Calculated properties

Pb2ZrSnO6 [Cm], +2.4% biaxial strain in the (001) plane, other dimensions held by PBEsol -> calculated bandgap energy 2.38 eV
ordered Ba0.5Sr0.5F2 [P4/nmm] by r2SCAN -> calculated direct band gap 7.508 eV
2H-CuAlO2 by GW (G₀W₀@PBEsol) -> calculated bandgap energy 3.00 eV
Cd2SeTe [R-3m], +2.4% biaxial strain in the (0001) plane by PBEsol -> average DOS within approximately ±0.2 eV of the Fermi level 0.371 states/eV per atom, mean Fermi velocity ⟨v_F⟩ 4.167 10⁵ m/s, elastic strain energy 7.192 meV atom⁻¹, mean in-plane stress (negative in compression) 1.839 GPa
tetragonal perovskite SrRuO3 [I4/mcm], +1.6% biaxial strain in the (001) plane by LDA -> net magnetic moment μ 0.20 μ_B/atom [measured: SrRuO3 (Pnma): net moment = 0.324 μB/atom (roughly, extrapolated to 0 K, by SQUID magnetometry, on a single crystal)]
Nb1 O4 W1 [Cmmm], +4.5% biaxial strain in the (001) plane by rev-vdW-DF2 -> V/N 12.4 Å³/atom
orthorhombic LaInO3 [Pnma], -0.75% uniaxial strain along [010] by PBE -> average electron effective mass 0.48 m_0
B1 LiCl by PBE -> E_f -1.86 eV/atom [measured: formation enthalpy = -408.8 kJ/mol, or -2.118 eV/atom (cubic, 298 K)]
Hf5 O2 P5 [C2/m] by r2SCAN -> average DOS within approximately ±0.4 eV of the Fermi level 0.195 states/eV per atom
Bi3 La1 O8 [Cm], +3% biaxial strain in the (100) plane by PBEsol -> calculated direct band gap 1.135 eV
C3 Hf2 Ta1 [P-3m1] by LDA -> V/N 11.5 Å³/atom
GeSi2O6 [C222], +2.25% biaxial strain in the (001) plane, other dimensions held by PBE+D3(BJ) -> elastic strain energy 9.837 meV atom⁻¹, mean in-plane stress (negative in compression) 4.623 GPa
ordered Ta0.25Nb0.75P [C2], +3% biaxial strain in the (001) plane, other dimensions held by PET-OMat-S (machine-learned potential) -> min. optical phonon freq. at Γ (imag. as negative) 123.9 1/cm
auricupride (AuCu3) by PBEsol -> V/N 12.8 Å³/atom [measured: volume = 13.08 Å³/atom (diffraction)]
ordered ZnS0.5Se0.5 [P3m1], +1.5% uniaxial strain along [11-20] by Stillinger-Weber (force field) -> min. optical phonon freq. at Γ (imag. as negative) 97.40 1/cm
InGaAs2 [P3m1] by PET-OMAD-S (machine-learned potential) -> E_f -0.23 eV/atom
Fe1 Si2 [P4/mmm] by PET-OMat-S (machine-learned potential) -> min. optical phonon freq. at Γ (imag. as negative) 214.3 1/cm
Cr1 N1 [I4/mmm] by PBEsol -> average DOS within approximately ±0.4 eV of the Fermi level 0.603 states/eV per atom, maximum local spin moment 2.164 μ_B [measured: Cr1 N1 (orthorhombic antiferromagnetic, Pnma): ordered moment = 2.36 μB (for Cr, neutron diffraction)]
Sc3TiN4 [Pm-3m] by PBEsol -> average DOS within approximately ±0.2 eV of the Fermi level 0.167 states/eV per atom
Ni1 S5 Ta2 [Cmcm], -0.5% biaxial strain in the (010) plane by PBE+D3(BJ) (remark: without LO-TO splitting) -> maximum zone-center phonon frequency (no LO-TO splitting) 400 1/cm [measured: unstrained Ni1 S5 Ta2 (orthorhombic layered, Cmcm): highest zone-centre phonon = 392.6 cm⁻¹ (single crystal, Raman spectroscopy)]
Co1 Ni3 [R-3m], -1% uniaxial strain along [0001] by PBEsol -> V/N 10.3 Å³/atom
Pt1 Zn1 Zr4 [C2/m], +2% biaxial strain in the (001) plane by PW91 -> V/N 20.7 Å³/atom
As1 Mn1 [P63/mmc], started as wurtzite by optB88-vdW (remark: not the ground state) -> average DOS within approximately ±0.2 eV of the Fermi level 0.935 states/eV per atom, mean Fermi velocity ⟨v_F⟩ 3.465 10⁵ m/s, spin polarization ratio near the Fermi energy -18.13 %, maximum local spin moment 3.426 μ_B, relative total energy (Pnma phase taken as zero) 300.5 meV atom⁻¹ [measured: ordered moment = 3.3 μB (for Mn, 4 K, neutron diffraction)]
Na [Fm-3m] by PW91 -> V/N 36.6 Å³/atom [measured: Na (Im-3m): volume = 39.49 Å³/atom (293 K, diffraction)]
Ge5Si3 [P3m1], -0.5% uniaxial strain along [11-20] by Tersoff (force field) -> elastic strain energy 0.244 meV atom⁻¹, uniaxial stress σ (positive in tension) -0.724 GPa
Mg6S4SeTe [P3m1] by r2SCAN -> average electron effective mass 0.26 m_0
As1 S3 Tl3 [R3m] by B3LYP -> calculated direct band gap 1.876 eV
Au2 Co1 Rh1 [C2/m] by PBE -> V/N 15.7 Å³/atom
B3 Ga3 N5 P1 [P-6m2] by HSE06@PBE -> calculated bandgap energy 0.53 eV
Au2 Ga1 Li4 Pb1 [R3m], -1% biaxial strain in the (10-10) plane by PBE -> average DOS within approximately ±0.2 eV of the Fermi level 0.287 states/eV per atom, elastic strain energy 0.981 meV atom⁻¹, mean in-plane stress (negative in compression) -0.804 GPa
Ni1 Ru1 Si2 V2 [R3m] by PET-OMat-S (machine-learned potential) -> min. optical phonon freq. at Γ (imag. as negative) 123.3 1/cm
ordered Si0.5Ge0.5 [Pmma] by GFN1-xTB (tight binding) -> V/N 23.1 Å³/atom